First-principles data

formula; space group; method; volume per atom [Å3/atom]; experimental value
P2Se2S; P1; r2SCAN+D4; 25.4; -
Sm₃Ga₅SnO₁₄; P3, no. 143; r²SCAN; 12.7; -
CsAgCdSe₂; P2₁/c, no. 14; r2SCAN+rVV10; 28.2; -
CaAu; Pnma, no. 62; r²SCAN; 25.1; -
Y₂CoGa₈; P4/mmm, no. 123; r²SCAN; 17.7; -
SrCd₂O₃; R3m, no. 160; r²SCAN; 16.8; -
Ca₃Sc₂Zr₃O₁₂; Ia3̄d, no. 230; r²SCAN; 13.9; -
NaHg₂; P6/mmm, no. 191; r²SCAN; 24.3; volume = 23.58 Å³/atom (diffraction)
KSbTe₂; Fdd2, no. 43; r2SCAN+rVV10; 36.9; -
YIr₃B₂; P6/mmm, no. 191; r²SCAN; 13.4; YIr3B2 (C2/m): volume = 13.18 Å³/atom (diffraction)
BeUO₄; I4₁/amd, no. 141; r²SCAN; 10.9; -
alpha-HC(NH₂)₂SnI₃; Amm2, no. 38; r2SCAN+rVV10; 20.6; volume = 21.13 Å³/atom (340 K, diffraction)
LaGa₂; P6/mmm, no. 191; r²SCAN; 23.9; volume = 23.79 Å³/atom (diffraction)
Y₂RhB₆; Pmma, no. 51; r²SCAN; 10.8; -
LiAlBr₄; P2₁/m, no. 11; GGA-PBEsol; 29.8; -
Sr₃Ga₂N₄; Pnna, no. 52; r²SCAN; 16.1; -
Cs2SnBr6; P-3m1; r2SCAN+rVV10; 34.8; -
Sr₃Cu₂Zn₂Sb₄; P3̄m1, no. 164; r²SCAN; 26.6; -
malayaite (CaSnSiO₅); -; r2SCAN+rVV10; 12.1; volume = 12.17 Å³/atom (diffraction)
BaSi₈; P3̄m1, no. 164; r²SCAN; 22.1; -
LiNbSi2; I4/mmm; r²SCAN; 13.7; -
ZrGaAlSi; I4/mmm, no. 139; r²SCAN; 16.6; -
PdP2Br4; Immm; rev-vdW-DF2; 35.0; -
SrGa₂Si₂; I4/mmm, no. 139; r²SCAN; 20.4; -
AcAsTe; P2₁/m, no. 11; r2SCAN+D4; 31.8; -
Cu₃TaTeSe₃; R3m, no. 160; r²SCAN; 23.7; -
PtTe; R3̄m, no. 166; r2SCAN+rVV10; 23.1; volume = 22.65 Å³/atom (diffraction)
BeAlF₅; P321, no. 150; r2SCAN+rVV10; 11.7; -
Ca₄BiBr₅; P2/m, no. 10; r2SCAN+rVV10; 32.4; -
Sr₃Ti₃O₆(BO₃)₂; P6̄2m, no. 189; r²SCAN; 12.1; -
Pt₃V₂S₈; Pbam, no. 55; r²SCAN; 19.2; -
ordered Ba₀.₅Ca₀.₅Au; Pmmn, no. 59; r²SCAN; 29.6; -